Computed values

When RbICl2 (P63/mmc) is calculated with SOGGA11, the lowest optical phonon at the zone centre (negative if imaginary) is 11.07 cm⁻¹. When Ag4CuAuV2Te8 (I-4m2) is calculated with r²SCAN, the lattice constant a is 9.045 Å, the lattice constant c is 12.15 Å, the density is 6.064 g/cm³ and the mean distance to the nearest neighbour is 2.624 Å. When niobium oxide (NbO) (Pm-3m) (-1.5% uniaxial strain parallel to [111]) is calculated with r²SCAN, the volume is 12.4 Å³/atom. In the lab, unstrained NbO (Pm-3m) shows a volume of 12.44 Å³/atom (diffraction). We ran r²SCAN on HfMgTi2Sb2 (I4mm) and found that its volume is 21.0 Å³/atom. When Ti3Hf3C4 (P3m1) is calculated with r²SCAN, the volume is 13.9 Å³/atom. When Sc2Mn3Fe (P63/mmc) is calculated with SevenNet-l3i5 (machine-learned potential), the shear modulus (Hill average) is 23.32 GPa, the Young's modulus (Hill average) is 66.37 GPa, the elastic constant C11 is 187.5 GPa, the elastic constant C12 is 120.1 GPa, the elastic constant C13 is 116.7 GPa and the elastic constant C33 is 217.3 GPa. When N (P-1) (P = 3 GPa) is calculated with B3PW91, the calculated smallest direct gap is 8.969 eV. Experimentally, N2 (Pa-3) has an optical gap of 8.5 eV (film, 6 K, VUV absorption). When lutetium palladium zinc silicide (Lu2Pd3ZnSi4) (P-4m2) is calculated with MACE-MPA-0 (machine-learned potential), the volume is 16.9 Å³/atom.